Computed values

1. Sr₂InTaO₆ [C2/m]: MACE-MPA-0 (machine-learned potential) E_form -2.84 eV per atom
2. Li₆S₂HI [C2], biaxially strained by +3% in the (001) plane: HSE06@PBE theoretical minimum direct band gap 4.691 eV
3. SrAl₂TiO₆ [P4/mmm], constrained to the SrAl₂HfO₆ lattice: HSE06 theoretical minimum direct band gap 1.782 eV
4. Cu₃TeS₃Cl [R3m], biaxially strained by -2.4% in the (10-10) plane: r2SCAN0 theoretical band gap 2.55 eV
5. WTaTe₄ [P-6m2], biaxially strained by +1.5% in the (0001) plane: rev-vdW-DF2 V/N 26.7 Å^3/atom
6. SnTe, 2D sheet: r2SCAN (remark: without LO-TO splitting) highest Γ-point phonon frequency 162 cm⁻¹
7. SiO₂ [P6₂22]: PBE+D3 CBM effective mass 0.52 m_0; vs measured: SiO2 (amorphous): electron mass 0.5 m_e (film, tunnelling effective mass, thermally grown thin oxide, Fowler-Nordheim tunnelling)
8. ordered W₀.₅Mo₀.₅S₂, 2D sheet: PBE average in-plane Young's modulus of the sheet 130.9 N/m
9. Ba₃Al₂Si₂ [Immm]: PBE V/N 31.6 Å^3/atom; vs measured: volume 29.86 Å³/atom (diffraction)
10. ordered Mg₀.₅Zn₀.₅Se [R3m]: LDA E_form -0.90 eV per atom
11. LiInTe₂ [P3m1], biaxially strained by +2.25% in the (0001) plane: PET-MAD-S 1.6 (machine-learned potential) (remark: without LO-TO splitting) highest Γ-point phonon frequency 350 cm⁻¹
12. CdBeSSe [Cm]: PET-OMat-S (machine-learned potential) bulk elastic modulus 61 GPa